Computed values

Calculations on Ba2RuHgN (P4/mmm) with DFT-r2SCAN yield a density of states N(E) averaged over approximately EF ± 0.2 eV of 0.508 states/eV per atom.
Calculations on B7NP6 (I-4m2) with DFT-PBEsol yield a formation energy of -0.37 eV/atom.
With MEAM (force field), we obtain for CoFeNi2 (I-4m2) a B0 of 193 GPa.
With DFT-r2SCAN, we obtain for BiFeO4 (I4_1md) (remark: doubtful: a missing or small moment may come from starting with too little spin, or none) a magnetic moment of 0.52 μB per atom.
With DFT-PBEsol, we obtain for FeOsLa2Si4 (Amm2) a density of states N(E) averaged over approximately EF ± 0.2 eV of 0.622 states/eV per atom.
Calculations on ordered Ir3In0.5Al0.5 (P4/mmm) with DFT-HSE06 yield a density of states N(E) averaged over approximately EF ± 0.2 eV of 0.718 states/eV per atom.
Calculations on ordered Mg0.5Zn0.5O (I-42d) (+0.75% biaxial strain parallel to (001)) with rigid-ion Morse (force field) yield an E(ε) − E(0) of 0.267 meV atom⁻¹ and a half-trace of the in-plane stress tensor (compression negative) of 0.472 GPa.
With PET-OMAD-S (machine-learned potential), we obtain for SnZnSc2N4 (Pm) a B0 of 138 GPa.
With MACE-MPA-0 (machine-learned potential), we obtain for HfZnMgO4 (Imma) a lowest zone-center optical phonon frequency (negative if imaginary) of 69.94 1/cm.
With CHGNet 0.3.0 (machine-learned potential), we obtain for Np (Pnma) a V/N of 18.4 Å3/atom. Measurements on it find a volume of 19.22 Å³/atom (diffraction).
Calculations on Ba2MgRhO6 (Fm-3m) with SevenNet-l3i5 (machine-learned potential) (remark: not the ground state) yield a B0 of 119 GPa.
With DFT-PBEsol, we obtain for CdLi2SiTe4 (I-42m) (under uniaxial strain of -0.75% in the [001] direction) a V/N of 29.6 Å3/atom.
Calculations on CaGe2S3 (P-3m1) with HISS yield a lowest zone-center optical phonon frequency (negative if imaginary) of -106.6 1/cm.
With DFT-HSE06, we obtain for CrCs2F2I4 (I4/mmm) a maximum site-projected spin moment of 2.996 μ_B.
Calculations on SrBa3Ge2O8 (Amm2) (+3% [100]/[010] shear strain) with mBJ yield a computed bandgap energy of 4.14 eV.
With r2SCAN+rVV10+SOC, we obtain for Al4Pd2CaSrSi2 (C2) a density of states N(E) averaged over approximately EF ± 0.2 eV of 0.268 states/eV per atom.
Calculations on MgZr6Al (Amm2) with EAM (force field) yield a V/N of 22.4 Å3/atom.
Calculations on Rb2InBiBr6 (R3) with PBE0 yield a computed bandgap energy of 2.93 eV.
With DFT-PBEsol, we obtain for GaZnPd2Y4 (R-3m) a density of states N(E) averaged over approximately EF ± 0.2 eV of 0.630 states/eV per atom, a Hill shear modulus of 31.27 GPa, a Hill Young's modulus EH of 83.52 GPa, a C11 of 130.1 GPa, a C12 of 64.23 GPa and a C13 of 60.11 GPa.
With GW (G0W0@HSE06), we obtain for NbCuS3 (R-3) an onset of the high-absorption region (α ≥ 10/μm) of 0.929 eV, a power reflection coefficient at 589 nm of 51.11 %, a refractive index at a wavelength of 589 nm of 3.055, an optical constant k at λ = 589 nm of 2.924, a refractive index at a wavelength of 193 nm of 1.787 and an optical constant k at λ = 193 nm of 1.651.
With PET-MAD-S 1.6 (machine-learned potential), we obtain for NaAu3ZrTe4 (P-42m) (-3.6% biaxial strain in the (100) plane, other dimensions held) an E(ε) − E(0) of 25.91 meV atom⁻¹ and a half-trace of the in-plane stress tensor (compression negative) of -3.816 GPa.
With DFT-HSE06, we obtain for GaScAg2S4 (I-42m) a computed bandgap energy of 2.54 eV.
Calculations on ZnBaGe2O6 (R-3) with WC yield a formation energy of -2.00 eV/atom.
Calculations on Co2Cu4Al5In3 (C2) with PET-OMat-S (machine-learned potential) yield a lowest zone-center optical phonon frequency (negative if imaginary) of 38.18 1/cm.
Calculations on Al4MgSr (F-43m) with DFT-PBEsol yield a calculated density of 2.895 g/cm³, an average nearest-neighbor distance of 2.975 angstrom, a unit cell dimension a of 7.960 angstrom and an average of the 16 shortest interatomic distances from the Sr site of 3.337 angstrom.
With DFT-r2SCAN, we obtain for ordered PtSi0.25Ge0.75 (Pm) (+1% biaxial strain parallel to (100)) a unit cell dimension a of 5.694 angstrom, a b of 3.708 angstrom, a c lattice constant of 6.162 angstrom, a calculated density of 13.10 g/cm³, an average nearest-neighbor distance of 2.462 angstrom and a minimum distance from Pt to its nearest neighbors of 2.391 angstrom.
With PET-MAD-S 1.6 (machine-learned potential), we obtain for In3BN2As2 (Pmm2) a lowest zone-center optical phonon frequency (negative if imaginary) of -66.25 1/cm.
Calculations on AlPGeS (P3m1) with rSCAN (remark: doubtful: it includes the strain energy of another functional's geometry) yield a formation energy of -0.56 eV/atom.
Calculations on Ag3SO4F (P-43m) with DFT-r2SCAN yield a unit cell dimension a of 4.988 angstrom, a calculated density of 5.868 g/cm³ and an average nearest-neighbor distance of 1.924 angstrom.
With GW (G0W0@r2SCAN), we obtain for GaInSSe (R3m) (+1.6% biaxial strain parallel to (0001)) a computed bandgap energy of 1.42 eV.
Calculations on C7H7ClO4 (P-1) (+4.5% biaxial strain parallel to (010)) with r2SCAN+D3(BJ) yield a computed smallest valence-to-conduction band gap at the same k-point of 3.065 eV.
With PBEsol+DMFT, we obtain for Cu2CrGeSe4 (I-42m) (-3% biaxial strain in the (001) plane) a maximum PM-phase persistent d-shell moment of 4.117 μ_B and a largest equal-time local magnetic moment of any d shell of 4.238 μ_B.